First-principles data

## AsSeCl in C2/m, at 1 GPa
r²SCAN+D3(BJ) results
remark: without LO-TO splitting
top zone-centre optical mode: 281 cm^-1

## orthorhombic Ba$_{3}$OSi in #74, at 1.5 GPa
PBEsol results
mean atomic volume: 29 A^3/atom

## rhombohedral AsIRa$_{2}$ in #166, -3% uniaxial strain along [11-20], other dimensions held
r2SCAN results
calculated E$_{g}$: 1.4 eV

## orthorhombic C$_{2}$TaV$_{2}$ in #71
HSE06 results
elastic Debye temperature θ$_{D}$: 571.6 K

## BaAu2SiSe2Te2 in C2, on the lattice of BaAg2SiSe2Te2
r2SCAN results
lowest Γ-point phonon frequency excluding acoustic modes (imaginary reported as negative): 21.85 cm^-1

## CuAu-ordered CuInS2 in P-4m2
PBEsol results
compression modulus: 76 GPa
experimental value: CuInS2 (I-42d): bulk modulus 75 GPa

## tetragonal Au$_{2}$RuTi in #123
LDA results
mean atomic volume: 15 A^3/atom

## monoclinic Ba$_{3}$LaO$_{4}$ in #12, -4.5% biaxial strain in the (001) plane
SevenNet-0 (machine-learned potential) results
remark: without LO-TO splitting
top zone-centre optical mode: 342 cm^-1